Rh$_7$Sc$_3$As$_4$ (C2/m) by DFT-r2SCAN -> ω$_p$ 2.65 eV, Fermi-surface rms average of v$_F$ 2.78 ×10⁵ m/s, ρλ 21.6 ×10⁻¹⁶ Ω m², lowest Drude plasma frequency 1.93 eV, plasma frequency along the direction where it is highest 3.16 eV, resistivity–mean free path product along the best axis 15.7 ×10⁻¹⁶ Ω m²
MgIrIn4 (Pmma) by DFT-r2SCAN -> ω$_p$ 4.06 eV, Fermi-surface rms average of v$_F$ 6.83 ×10⁵ m/s, ρλ 21.9 ×10⁻¹⁶ Ω m², lowest Drude plasma frequency 3.62 eV, plasma frequency along the direction where it is highest 4.77 eV, resistivity–mean free path product along the best axis 16.2 ×10⁻¹⁶ Ω m²
In$_5$PdCa (P4/mmm) by DFT-r2SCAN -> ω$_p$ 5.76 eV, Fermi-surface rms average of v$_F$ 9.34 ×10⁵ m/s, ρλ 14.9 ×10⁻¹⁶ Ω m², lowest Drude plasma frequency 5.04 eV, plasma frequency along the direction where it is highest 6.08 eV, resistivity–mean free path product along the best axis 13.6 ×10⁻¹⁶ Ω m²
MoHfGe (Pnma) by DFT-r2SCAN -> ω$_p$ 2.99 eV, Fermi-surface rms average of v$_F$ 4.05 ×10⁵ m/s, ρλ 23.9 ×10⁻¹⁶ Ω m², lowest Drude plasma frequency 2.66 eV, plasma frequency along the direction where it is highest 3.17 eV, resistivity–mean free path product along the best axis 21.9 ×10⁻¹⁶ Ω m²
IrRu$_5$Hf$_6$ (Immm) by DFT-r2SCAN -> ω$_p$ 4.04 eV, Fermi-surface rms average of v$_F$ 5.56 ×10⁵ m/s, ρλ 18.3 ×10⁻¹⁶ Ω m², lowest Drude plasma frequency 3.84 eV, plasma frequency along the direction where it is highest 4.32 eV, resistivity–mean free path product along the best axis 15.2 ×10⁻¹⁶ Ω m²
AgAu (Pmmn) by DFT-r2SCAN -> ω$_p$ 8.42 eV, Fermi-surface rms average of v$_F$ 13.3 ×10⁵ m/s, ρλ 9.42 ×10⁻¹⁶ Ω m², lowest Drude plasma frequency 7.80 eV, plasma frequency along the direction where it is highest 9.09 eV, resistivity–mean free path product along the best axis 8.05 ×10⁻¹⁶ Ω m²; vs measured: Au0.5Ag0.5 (alloy, Fm-3m): plasma energy = 9.02 eV (film, Drude term of a Drude plus two-critical-point model)
ScPdBaS$_3$ (Cmcm) by DFT-r2SCAN -> ω$_p$ 1.85 eV, Fermi-surface rms average of v$_F$ 2.19 ×10⁵ m/s, ρλ 33.8 ×10⁻¹⁶ Ω m², lowest Drude plasma frequency 0.92 eV, plasma frequency along the direction where it is highest 2.62 eV, resistivity–mean free path product along the best axis 17.8 ×10⁻¹⁶ Ω m²
ZnRh$_3$Ca$_2$Ge$_4$ (P-4m2) by DFT-r2SCAN -> ω$_p$ 4.57 eV, Fermi-surface rms average of v$_F$ 4.95 ×10⁵ m/s, ρλ 12.1 ×10⁻¹⁶ Ω m², lowest Drude plasma frequency 3.31 eV, plasma frequency along the direction where it is highest 5.08 eV, resistivity–mean free path product along the best axis 9.88 ×10⁻¹⁶ Ω m²
Zn$_3$CuZr$_2$ (Pmm2) by DFT-r2SCAN -> ω$_p$ 3.91 eV, Fermi-surface rms average of v$_F$ 3.72 ×10⁵ m/s, ρλ 12.7 ×10⁻¹⁶ Ω m², lowest Drude plasma frequency 2.94 eV, plasma frequency along the direction where it is highest 4.97 eV, resistivity–mean free path product along the best axis 7.98 ×10⁻¹⁶ Ω m²
ZnRh$_9$Cr$_2$ (P4/mmm) by DFT-r2SCAN -> ω$_p$ 4.10 eV, Fermi-surface rms average of v$_F$ 2.82 ×10⁵ m/s, ρλ 9.17 ×10⁻¹⁶ Ω m², lowest Drude plasma frequency 2.96 eV, plasma frequency along the direction where it is highest 4.57 eV, resistivity–mean free path product along the best axis 7.60 ×10⁻¹⁶ Ω m²
ZnNb$_4$GeC$_2$ (P-6m2) by DFT-r2SCAN -> ω$_p$ 2.79 eV, Fermi-surface rms average of v$_F$ 3.00 ×10⁵ m/s, ρλ 21.6 ×10⁻¹⁶ Ω m², lowest Drude plasma frequency 2.30 eV, plasma frequency along the direction where it is highest 3.01 eV, resistivity–mean free path product along the best axis 19.6 ×10⁻¹⁶ Ω m²
ZrTi2Al3 (Cmmm) by DFT-r2SCAN -> ω$_p$ 3.72 eV, Fermi-surface rms average of v$_F$ 4.41 ×10⁵ m/s, ρλ 16.5 ×10⁻¹⁶ Ω m², lowest Drude plasma frequency 2.97 eV, plasma frequency along the direction where it is highest 4.15 eV, resistivity–mean free path product along the best axis 13.3 ×10⁻¹⁶ Ω m²
YAl$_2$ (yttrium dialuminide) (P6$_3$/mmc) by DFT-r2SCAN -> ω$_p$ 3.93 eV, Fermi-surface rms average of v$_F$ 4.54 ×10⁵ m/s, ρλ 15.8 ×10⁻¹⁶ Ω m², lowest Drude plasma frequency 3.73 eV, plasma frequency along the direction where it is highest 4.32 eV, resistivity–mean free path product along the best axis 14.0 ×10⁻¹⁶ Ω m²
RuNiScSi$_2$ (I-4m2) by DFT-r2SCAN -> ω$_p$ 4.23 eV, Fermi-surface rms average of v$_F$ 4.47 ×10⁵ m/s, ρλ 14.0 ×10⁻¹⁶ Ω m², lowest Drude plasma frequency 3.72 eV, plasma frequency along the direction where it is highest 5.10 eV, resistivity–mean free path product along the best axis 10.6 ×10⁻¹⁶ Ω m²
Ni$_3$LaGe$_2$ (P6$_3$/mmc) by DFT-r2SCAN -> ω$_p$ 4.65 eV, Fermi-surface rms average of v$_F$ 4.88 ×10⁵ m/s, ρλ 11.6 ×10⁻¹⁶ Ω m², lowest Drude plasma frequency 3.77 eV, plasma frequency along the direction where it is highest 5.03 eV, resistivity–mean free path product along the best axis 9.97 ×10⁻¹⁶ Ω m²
Mg5Pt (Pmma) by DFT-r2SCAN -> ω$_p$ 5.74 eV, Fermi-surface rms average of v$_F$ 7.81 ×10⁵ m/s, ρλ 12.5 ×10⁻¹⁶ Ω m², lowest Drude plasma frequency 5.20 eV, plasma frequency along the direction where it is highest 6.56 eV, resistivity–mean free path product along the best axis 9.68 ×10⁻¹⁶ Ω m²
InHf$_4$Sc (Cmmm) by DFT-r2SCAN -> ω$_p$ 2.76 eV, Fermi-surface rms average of v$_F$ 2.84 ×10⁵ m/s, ρλ 19.7 ×10⁻¹⁶ Ω m², lowest Drude plasma frequency 2.28 eV, plasma frequency along the direction where it is highest 3.27 eV, resistivity–mean free path product along the best axis 14.3 ×10⁻¹⁶ Ω m²
Pd$_6$BaAs$_4$ (P-6m2) by DFT-r2SCAN -> ω$_p$ 3.73 eV, Fermi-surface rms average of v$_F$ 4.11 ×10⁵ m/s, ρλ 15.3 ×10⁻¹⁶ Ω m², lowest Drude plasma frequency 3.42 eV, plasma frequency along the direction where it is highest 4.29 eV, resistivity–mean free path product along the best axis 11.7 ×10⁻¹⁶ Ω m²
LaPd2Au4 (I4/mmm) by DFT-r2SCAN -> ω$_p$ 4.42 eV, Fermi-surface rms average of v$_F$ 6.50 ×10⁵ m/s, ρλ 17.3 ×10⁻¹⁶ Ω m², lowest Drude plasma frequency 2.93 eV, plasma frequency along the direction where it is highest 5.00 eV, resistivity–mean free path product along the best axis 13.9 ×10⁻¹⁶ Ω m²
BiVS2 (P-1) by DFT-r2SCAN -> ω$_p$ 4.03 eV, Fermi-surface rms average of v$_F$ 7.55 ×10⁵ m/s, ρλ 27.2 ×10⁻¹⁶ Ω m², lowest Drude plasma frequency 0.89 eV, plasma frequency along the direction where it is highest 5.07 eV, resistivity–mean free path product along the best axis 18.9 ×10⁻¹⁶ Ω m²
Sr6AuN (C2/m) by r2SCAN+rVV10 -> ω$_p$ 2.16 eV, Fermi-surface rms average of v$_F$ 3.31 ×10⁵ m/s, ρλ 37.0 ×10⁻¹⁶ Ω m², lowest Drude plasma frequency 1.82 eV, plasma frequency along the direction where it is highest 2.56 eV, resistivity–mean free path product along the best axis 27.2 ×10⁻¹⁶ Ω m²
Y$_6$Sb$_2$Te$_3$Se (C2/m) by r2SCAN+rVV10 -> ω$_p$ 2.97 eV, Fermi-surface rms average of v$_F$ 5.14 ×10⁵ m/s, ρλ 30.4 ×10⁻¹⁶ Ω m², lowest Drude plasma frequency 2.48 eV, plasma frequency along the direction where it is highest 3.46 eV, resistivity–mean free path product along the best axis 23.0 ×10⁻¹⁶ Ω m²
Ti3AuO (Pm-3m) by DFT-r2SCAN -> ω$_p$ 3.64 eV, Fermi-surface rms average of v$_F$ 3.21 ×10⁵ m/s, ρλ 13.2 ×10⁻¹⁶ Ω m², current spin polarization 2 %
LaNi2SnAs (P4/nmm) by DFT-r2SCAN -> ω$_p$ 3.73 eV, Fermi-surface rms average of v$_F$ 3.65 ×10⁵ m/s, ρλ 15.5 ×10⁻¹⁶ Ω m², lowest Drude plasma frequency 2.64 eV, plasma frequency along the direction where it is highest 4.18 eV, resistivity–mean free path product along the best axis 12.2 ×10⁻¹⁶ Ω m²